Calculated properties

We ran r2SCAN meta-GGA on InPtMg (No. 216) and found that its volume per atom is 21 A^3/atom. We ran PET-OMat-S (machine-learned potential) on HfNi2B2 (I4/mmm) and found that its volume per atom is 10 A^3/atom. When Pt2IrRh (No. 22) is calculated with HSE06 hybrid DFT, the volume per atom is 14 A^3/atom. When ZnRb2Ge (No. 63) is calculated with PET-OMAD-S+D3(BJ) (machine-learned potential), the volume per atom is 31 A^3/atom. When Zn4Mg5 (No. 139) is calculated with PET-MAD-S 1.6 (machine-learned potential), the volume per atom is 18 A^3/atom. When GaIn2Hg3Te3I3 (No. 157) is calculated with rVV10, the volume per atom is 37 A^3/atom. We ran r2SCAN meta-GGA on ordered Mg0.25Cd0.75HfBi (No. 38) and found that its volume per atom is 25 A^3/atom. We ran PET-OMat-S (machine-learned potential) on WMo2Ru5 (Fmm2) and found that its volume per atom is 15 A^3/atom. We ran PET-OMAD-S (machine-learned potential) on tetragonal YSi2 and found that its volume per atom is 19 A^3/atom. In the lab, YSi2 (P6/mmm) shows a volume of 17.71 Å³/atom (diffraction). We ran SevenNet-0 (machine-learned potential) on Ag2Te2O7 (No. 74) and found that its volume per atom is 13 A^3/atom. When ordered RbAl0.25In0.75BiH (No. 156) is calculated with DFT (PBEsol), the volume per atom is 29 A^3/atom. When Al3Ni2TaTiSi (No. 25) is calculated with MACE-MPA-0 (machine-learned potential), the volume per atom is 14 A^3/atom. When SnGe3STe2Se (P1) is calculated with SG4, the volume per atom is 24 A^3/atom. We ran PET-OMat-S (machine-learned potential) on Ga3Al2P2Sb3 (R3m) and found that its volume per atom is 26 A^3/atom. We ran r2SCAN+D3(BJ) on SnS2 (C2/m) and found that its volume per atom is 23 A^3/atom. We ran DFT (PBEsol) on CdPb2S3 (No. 63) and found that its volume per atom is 24 A^3/atom. We ran DFT (PBEsol) on HfScGe4 (No. 38) and found that its volume per atom is 18 A^3/atom. We ran r2SCAN meta-GGA on Bi2PtCs2 (No. 63) and found that its volume per atom is 42 A^3/atom. We ran DFT (PBEsol) on IrRb2O2F4 (No. 12) and found that its volume per atom is 16 A^3/atom. We ran PET-MAD-S 1.6+D3(BJ) (machine-learned potential) on LaAs2 (No. 14) and found that its volume per atom is 25 A^3/atom. As measured, LaAs2 (Cc) has a volume of 24.90 Å³/atom (295 K, diffraction). When ordered Mg0.5Zn0.5O (No. 115) is calculated with r2SCAN+D3(BJ)-ATM, the volume per atom is 12 A^3/atom. When LuYCl2Br4 (No. 5) is calculated with optB88-vdW, the volume per atom is 31 A^3/atom. When Cd4OSe3 (Pmn21) is calculated with SevenNet-l3i5+D3(BJ) (machine-learned potential), the volume per atom is 25 A^3/atom. We ran rigid-ion Morse (force field) on ZnO (No. 108) and found that its volume per atom is 13 A^3/atom. When ZnO (P63mc) is measured, the volume is 11.80 Å³/atom (diffraction).